DFT results

Within DFT-PBE, NbTa₅CN₂ (P1) is found to have a D(E) averaged from about 0.4 eV below to about 0.4 eV above E_F of 0.325 states/eV per atom and an enthalpy of mixing ΔH_mix from the Cm end members Ta₅NbN₃ and Ta₅NbC₃ of -24.71 meV atom⁻¹.

The (0001) surface of corundum-type In2O3 (R-3c) (7.3 Å film) was studied in PBE+D3, where its calculated E_g (direct) equals 1.598 eV. As measured, bulk In2O3 (Ia-3) has a band gap of 2.95 eV (ceramic, diffuse reflectance).

ordered Zr₀.₅Ti₀.₅O₂(010) surface (Pc) (9.9 Å thin film) was studied in DFT-PBEsol, where its E_vac − E_VBM equals 7.58 eV.

Within r2SCAN+D3(BJ), a sheet of beta-GaSe (P63/mmc) (1 layer) is found to have a hole effective mass (harmonic mean over directions) of 3.041 m_e.

Within DFT-r2SCAN, ordered In₀.₈Al₀.₂Sb(010) surface (Cm) (6.9 Å thin film) is found to have an E_vac − E_VBM of 4.88 eV.

Within MACE-MPA-0 (machine-learned potential), Cu substituting for Ni in NiPtSi₂ (Pmc2₁) (1 of 8 replaced) is found to have an energy of substitution of 1.34 eV.

Within DFT-r2SCAN, a neutral Cu vacancy in NbRuCuAl (Pmmm) (32-atom cell) is found to have a D(E) averaged from about 0.4 eV below to about 0.4 eV above E_F of 0.514 states/eV per atom.

Na₄RbK₃Te₄ (P4̄3m) was studied in DFT-PBEsol (remark: doubtful), where its hole effective mass (harmonic mean over directions) equals 8.001 m_e and its highest Γ-point phonon frequency of the simulation cell equals 160.6 cm^-1.

Within DFT-PBEsol, ordered Hf₀.₅Ti₀.₅ (C2/m) (remark: doubtful: it includes the strain energy of another functional's geometry) is found to have a ΔH_mix from the P63/mmc end members Hf and Ti of 32.82 meV atom⁻¹.

palladium silicide(101̄0) surface (P6̄2m) (5.6 Å thin film) was studied in DFT-PBEsol, where its vacuum work function equals 4.79 eV. Measurements on Pd2Si (P-62m) find a work function of 5.1 eV.

Within DFT-PBEsol, N substituting for C (site 5 of 6) in TaSiC₂ (P3m1) (1 of 18 replaced) is found to have an energy of substitution of -2.04 eV.

corundum-type rhodium(III) oxide was studied in PBE0@PBE, where its calculated band gap E_g equals 2.85 eV. As measured, it has a band gap of 1.4 eV (I).

MoNbN₂(112̄0) surface (P6̄m2) (8.7 Å thin film) was studied in DFT-PBE (remark: doubtful: it includes the strain energy of another functional's geometry), where its surface energy σ equals 2.09 J m⁻².

Sb substituting for P (site 2 of 2) in In₃P₂As (P3m1) (1 of 8 replaced) was studied in DFT-PBE, where its calculated electronic gap between occupied and empty levels equals 0.000 eV.

Within DFT-PBE, AlGaIn₂As₄(010) surface (Cm) (6.3 Å thin film) is found to have a surface energy σ of 0.55 J m⁻².

A-type lanthanum oxide was studied in DFT-PBEsol, where its average high-frequency dielectric constant equals 4.865. As measured, it has an electronic permittivity of 4 (refractive index squared).